tetragonal Y₄RuNi₃ [I4/mmm, #139], ordered I4/mmm structure with 50% unlike-atom pairs / DFT (PBEsol) / B_0: 101 GPa
tetragonal Ge₂Sn₃ZnO₆ [P4mm, #99], external pressure of 2 GPa / HSE06 hybrid DFT / theoretical direct band gap: 1.631 eV / hole effective mass (harmonic mean over directions): 1.258 m_e
tetragonal NaInSnTe₄ [I4̄, #82] / GW (G0W0 from r2SCAN) / theoretical direct band gap: 2.530 eV
orthorhombic HfTiMo₂Si₄ [Pmm2, #25] / r2SCAN meta-GGA / formation enthalpy: -0.32 eV per atom
tetragonal BeCd₄S₅ [I4̄, #82], biaxial ε_∥ = +1.5%, (001) plane / HSE06 hybrid DFT / conduction-band effective mass: 0.20 m_e
tetragonal EuNiSn₃ [I4mm, #107] / PET-OMat-S (machine-learned potential) / V/N: 24.5 Å^3/atom
tetragonal TaGeNi₁₂Ga₂ [I4/mmm, #139], biaxial ε_∥ = -1.5%, (001) plane / PET-MAD-S 1.6 (machine-learned potential) / strain energy: 4.472 meV atom⁻¹ / average in-plane stress (tensile positive): -4.377 GPa
Si5C3 [P-4m2], at 3 GPa / TPSS / V/N: 11.7 Å^3/atom
monoclinic Ni₃Fe₂Co [Cm, #8] / MACE-MPA-0 (machine-learned potential) / formation enthalpy: -0.02 eV per atom
cubic Be₃HgS₄ [P4̄3m, #215] / DD-r2SCANH / theoretical direct band gap: 3.699 eV
orthorhombic MnGa₆ [Cmcm, #63] / DFT (PBEsol) (remark: doubtful) / calculated density: 7.338 g/cc / cell length b: 6.464 angstrom
orthorhombic Zn₂CdSnO₄ [Imm2, #44] / LMBJ / hole effective mass (harmonic mean over directions): 0.506 m_e
body-centered cubic Mo, biaxial ε_∥ = -1.5%, (111) plane / spline MEAM (force field) / V/N: 15.7 Å^3/atom [lab value: unstrained Mo (Im-3m): volume 15.58 Å³/atom (diffraction)]
orthorhombic Au₃Ge [Imm2, #44] / PET-OMat-S (machine-learned potential) / V/N: 18.7 Å^3/atom
orthorhombic Li₃ClI₂ [Imm2, #44] / DFT (PBEsol) / V/N: 27.4 Å^3/atom
monoclinic Y₆ScAlN₈ [P2/m, #10] / SevenNet-l3i5 (machine-learned potential) / formation enthalpy: -1.58 eV per atom